Calculated properties

Q: What does PET-OMat-S (machine-learned potential) give for AsAuCu2SSe3 (space group Cm, #8)?
A: The volume is 22.7 Å3/atom.

Q: What does PBE give for InN6Sc2Y3 (space group Cm, #8)?
A: The volume is 13.5 Å3/atom.

Q: What does PBE give for Ga6P5As (space group C2)?
A: The volume is 21.3 Å3/atom.

Q: What does PBE give for O4TiW (space group P2/c, #13)?
A: The volume is 10.9 Å3/atom.

As measured, MoN (P63mc) has a volume of 10.01 Å³/atom (diffraction).
Task: estimate the r²SCAN result for MoN (space group P6_3/mmc, #194).
Answer: volume 10.0 Å3/atom

Measurements on AuTi3 (Pm-3m) find a volume of 17.83 Å³/atom (diffraction).
Q: What does PET-OMAD-S (machine-learned potential) give for alpha-AuTi3 (space group Pm-3m)?
A: The volume is 16.2 Å3/atom.

Task: estimate the PET-OMAD-S (machine-learned potential) result for Pb4S5Sn (space group I4/mmm, #139).
Answer: volume 25.3 Å3/atom

Q: What does r²SCAN give for Cu2ErY (space group Fm-3m, #225)?
A: The volume is 20.3 Å3/atom.

Q: What does PBEsol give for GdN2Y (space group P4/mmm, #123)?
A: The volume is 14.6 Å3/atom.

Task: estimate the PBE result for MgO5SiZn2 (space group P4/nmm, #129).
Answer: volume 10.9 Å3/atom

Task: estimate the LDA result for ordered Mg0.375Zn0.625S (space group Pm, #6).
Answer: volume 19.8 Å3/atom

Measurements on TeZn (F-43m) find a volume of 28.22 Å³/atom (diffraction).
Task: estimate the bond-order (force field) result for TeZn (space group P6_422, #181) (remark: doubtful: it relaxed to a cell whose proportions differ from the given one's by over 8%).
Answer: volume 24.6 Å3/atom